Simulation summary

crystal; symmetry; case; experiment; functional; remark; result
Pb2SbF; P4/mmm; -; -; r2SCAN; -; "DOS near E_F (about ±0.2 eV) 0.266 states/eV per atom; average Fermi velocity 5.848 10⁵ m/s"
Zn2STe; P3m1; -2.25% biaxial strain in the (11-20) plane; -; HSE06@PBE; -; computed minimum direct band gap 1.026 eV
hexagonal Al3As3Zr10; P-62m; in the Zr10Al3Sb3 lattice; -; PBE; -; DOS near E_F (about ±0.4 eV) 0.645 states/eV per atom
rhombohedral elemental bismuth; R-3m; at 4.5 GPa; -; LDA; doubtful; DOS near E_F (about ±0.2 eV) 0.067 states/eV per atom
tetragonal MoRu2Ti; P4/mmm; -; -; PBEsol; -; lowest Γ-point phonon frequency excluding acoustic modes (imaginary reported as negative) 133.5 cm-1
tetragonal GeO4Si; I-4m2; -; -; GW (G0W0@PBE); -; computed electronic band gap 5.8 eV
orthorhombic NiPtW; Imm2; -; -; PBE; -; "DOS near E_F (about ±0.2 eV) 0.582 states/eV per atom; average Fermi velocity 4.586 10⁵ m/s"
CuPt-type As2GaIn; -; (0001) biaxial strain, ε = +0.5%; -; PBE; -; "lattice parameter a 4.242 Å; c-axis lattice parameter 20.68 Å; density 5.169 g/cm^3; mean nearest-neighbor separation 2.542 Å; shortest Ga–X distance (X in the first shell) 2.484 Å; first-shell Ga bond distance (max.) 2.566 Å"
tetragonal NbO6Pb2Ru; P4/mmm; -; -; TPSS; -; "DOS near E_F (about ±0.2 eV) 0.247 states/eV per atom; spin polarization near the Fermi level -67.29 %; maximum local spin moment 0.809 μB"
hexagonal CrMo3N4; P-6m2; ordering with P3m1 symmetry, 6% of pairs unlike; -; PBEsol; -; "density 8.810 g/cm^3; mean nearest-neighbor separation 2.114 Å; lattice parameter a 2.800 Å; c-axis lattice parameter 21.98 Å"
trigonal AsGa2P; P3m1; applied [11-20]–[1-100] shear of +4.5%; -; PBE; -; "m_h* (harmonic average over directions) 0.108 m_0; strain-induced change in total energy 5.631 meV per atom; shearing stress 2.067 GPa"
trigonal C2HfSi; P3m1; -; -; PBE; -; volume 13 Å³/atom
cubic K3LiO2; Pn-3m; at 4 GPa; -; r2SCAN; -; volume 18 Å³/atom
Hg2Zn2STe3; Pm; -; -; Stillinger-Weber (force field); -; "polycrystalline shear modulus in the Voigt-Reuss-Hill approximation 17.26 GPa; Young's modulus (Voigt–Reuss–Hill average) 46.99 GPa; isotropic Poisson ratio (VRH) 0.361; longitudinal wave velocity of the polycrystalline aggregate 3.382 km s⁻¹; transverse elastic wave velocity in the polycrystal 1.575 km s⁻¹; Debye temperature Θ_D from the average sound velocity 173.4 K"
Sb; Im-3m; -; Sb (R-3m): volume 29.96 Å³/atom (4 K, diffraction); PBE; -; volume 28 Å³/atom
trigonal S2SeZn3; P3m1; biaxially strained by +2.4% in the (11-20) plane, cell otherwise fixed; -; LDA; -; effective mass of electrons 0.11 m_0
B2 nickel monoaluminide; -; -; volume 11.96 Å³/atom (diffraction); MACE-MPA-0 (machine-learned potential); -; volume 12 Å³/atom
Cd3S2Se; P3m1; -; -; PET-OMat-S (machine-learned potential); -; volume 27 Å³/atom
Co4TiAl3; Im-3m; -; -; PW91; -; "DOS near E_F (about ±0.2 eV) 0.544 states/eV per atom; spin polarization near the Fermi level 42.75 %; maximum local spin moment 0.238 μB"
Au; Fm-3m; -; C44 42.6 GPa (single crystal, 300 K); BLYP; -; single-crystal elastic constant C44 37.05 GPa
hexagonal SeTeW; P6_3mc; -; -; PW91; doubtful: it includes the strain energy of another functional's geometry; enthalpy of formation -0.3 eV per atom
tetragonal Al2GaSb3; I-4m2; -; -; r2SCAN; without LO-TO splitting; highest optical phonon frequency at Γ 340 cm-1
cubic FeNi; Pm-3m; -; -; PBEsol; -; "mean nearest-neighbor separation 2.439 Å; lattice parameter a 2.816 Å; mean distance d_avg of the 8 nearest atoms from the Fe site 2.439 Å"
hcp Cd; P63/mmc; -2% biaxial strain in the (0001) plane; unstrained Cd (P63/mmc): volume 21.59 Å³/atom (diffraction); AM05; -; volume 20 Å³/atom